First-principles data

r2SCAN meta-GGA run on ordered Sr1.5Ca0.5Zn (110) in P4/mmm, No. 123, 10.9-Å-thick slab finished: work function = 2.72 eV
DFT (PBEsol) run on Y2ZnO4 in C2/m, No. 12, Ga_Zn center, 1 in every 4 substituted finished: net spin moment of the cell = 1 μB, largest spin moment on one atom = 0.072 μB
vdW-DF2 run on Ge, S_Ge center, 1 in every 54 substituted (remark: doubtful: it includes the strain energy of another functional's geometry) finished: substitution energy = 0.38 eV
DFT (PBEsol) run on Zr3Ga5 in Cmcm, No. 63, Na_Zr center (9-fold site), 1 in every 12 substituted finished: substitution energy = 2.40 eV
DFT-LDA run on ZrPd2In, (110)-oriented slab, approx. thickness 7 Å, Al instead of the outermost In finished: work function = 4.18 eV
r2SCAN meta-GGA run on CsLaTe2 (11-20) in R-3m, No. 166, 11.7-Å-thick slab finished: electron affinity = 2.50 eV
r2SCAN meta-GGA run on GaAl6NP6 in Cm, No. 8, Hg_Al center (site 2 of 6), 1 in every 18 substituted (remark: doubtful) finished: substitution energy = 2.80 eV
HSE06 hybrid DFT run on HfNbCoSi2 in C2/m finished: density of states within about 0.4 eV of the Fermi level = 0.379 states/eV per atom
r2SCAN meta-GGA run on MgNi9Ge2 in P4/mmm, No. 123, v_Ni× center (site 1 of 4), supercell of 48 atoms (remark: doubtful: two programs disagree under PBEsol) finished: net spin moment of the cell = 8.505 μB
sX-LDA run on In7Te10 in R32, No. 155, Ge_Te center (site 5 of 5), 1 in every 20 substituted finished: theoretical widest gap near the Fermi level = 0.988 eV, theoretical gap between filled and empty levels = 0.988 eV
HSE06 hybrid DFT run on CaPb2O2Cl2, atomically thin sheet finished: electron affinity = 2.68 eV
TASK run on MnPdPtO6 in P312, No. 149 finished: mean electron effective mass = 1.21 m_e
DFT (PBEsol) run on WMn2Si in Fm-3m, No. 225 finished: volume = 11.8 Å³/atom
PBE0 run on thortveitite-type Sc2Ge2O7 in C2/m, P substituting for Ge, 1 in 6 finished: theoretical widest gap near the Fermi level = 4.426 eV, theoretical gap between filled and empty levels = 1.811 eV, net spin moment of the cell = 1 μB, largest spin moment on one atom = 0.206 μB
TM run on MgMn6Sn6 in P6/mmm finished: density of states within about 0.4 eV of the Fermi level = 0.522 states/eV per atom, spin polarisation near the Fermi level = -36.29 %, largest spin moment on one atom = 2.375 μB; vs experiment: ordered moment = 2.32 μB (powder, for Mn, 2 K, neutron diffraction)
DFT (PBEsol) run on Sr2CaNi7B2 in C2/m, No. 12, Cu_Ni center (6-fold site), 1 in every 21 substituted finished: substitution energy = 0.05 eV